First-principles data

crystal & space group & case & functional & remark & net magnetization [μB/atom] & measured \\
\hline
hexagonal ScTaFe$_{4}$ & P$\bar{6}$m2 & FM state & GGA-PBE & - & 0.90 & - \\
tetragonal MnCoSn$_{4}$ & I422 & +2.25% biaxial (110) strain at constant perpendicular cell length & GGA-PBE & doubtful & 0.00 & - \\
cubic SrRuO3 & Pm-3m & at 7.5 GPa & LAK & doubtful & 0.41 & SrRuO3 (orthorhombic distorted perovskite (GdFeO3 type), Pnma) at ambient pressure: saturation moment per atom = 0.28 μB (high-field magnetization) \\
Ni5Pd3 & I4/mmm & +1% biaxial strain in the (001) plane & GGA-PBEsol & - & 0.58 & - \\
trigonal CoPtNi$_{4}$Cu$_{2}$ & P3m1 & P = 7.5 GPa & GGA-PBE & - & 0.53 & - \\
orthorhombic Co$_{2}$PtPd & Cmmm & +2% axial strain in the [001] direction & GGA-PBEsol & - & 1.19 & - \\
rhombohedral TaV$_{2}$MoSe$_{6}$ & R3 & - & GGA-PBE & doubtful & 0.28 & - \\
rhombohedral Sr$_{3}$CoAlO$_{6}$ & R$\bar{3}$c & - & PBE+U & - & 0.00 & - \\
monoclinic CoPd$_{2}$Ni & P2/m & - & r²SCAN & - & 0.85 & - \\
tetragonal NiPd & P4/nmm & - & r²SCAN & - & 0.51 & - \\
MnSe & P63/mmc & +1.5% biaxial strain in the (10-10) plane, other dimensions held & GGA-PBEsol & - & 0.00 & - \\
orthorhombic Bi$_{2}$CoAlO$_{6}$ & Pmm2 & - & SCAN & not the ground state & 0.40 & - \\